First-principles data

r2SCAN+rVV10 run on Tl3PTeSe2 (Cm) finished: mean atomic volume = 29 Å3/atom
r2SCAN+rVV10 run on Ca2SBr2 (R-3m) finished: mean atomic volume = 28 Å3/atom
r2SCAN meta-GGA run on LiAl(SO4)2 (C2/m) finished: mean atomic volume = 11 Å3/atom
r2SCAN+rVV10 run on NaSrAlWO6 (F-43m) finished: mean atomic volume = 11 Å3/atom
r2SCAN+rVV10 run on RbK3S3Cl2 (Pmn21) finished: mean atomic volume = 29 Å3/atom
r2SCAN meta-GGA run on TlPd2S3 (P-3m1) finished: mean atomic volume = 22 Å3/atom
r2SCAN+rVV10 run on PdPtSeBr2 (Imm2) finished: mean atomic volume = 24 Å3/atom
r2SCAN meta-GGA run on Li2PdAg2 (P4/mmm) finished: mean atomic volume = 15 Å3/atom
DFT (PBEsol) run on Ba5O4(O2) (Cm) finished: mean atomic volume = 20 Å3/atom
r2SCAN meta-GGA run on Ag2HgI4 (P21/m) finished: mean atomic volume = 38 Å3/atom [observed: Ag2HgI4 (I-4): volume = 36.01 Å³/atom (diffraction)]
r2SCAN meta-GGA run on ordered K0.25Na0.75S (Pmm2) finished: mean atomic volume = 25 Å3/atom
rev-vdW-DF2 run on Cs2Cu2GeS4 (C222) finished: mean atomic volume = 26 Å3/atom
r2SCAN meta-GGA run on LuCu3(BO3)2 (R-3) finished: mean atomic volume = 11 Å3/atom
r2SCAN meta-GGA run on hexagonal Ag2O (P-3m1) finished: mean atomic volume = 14 Å3/atom [observed: Ag2O (Pn-3m): volume = 17.50 Å³/atom (diffraction)]
r2SCAN+rVV10 run on KSrCu2P2 (P-3m1) finished: mean atomic volume = 21 Å3/atom
r2SCAN meta-GGA run on ZnNiF6 (R-3) finished: mean atomic volume = 11 Å3/atom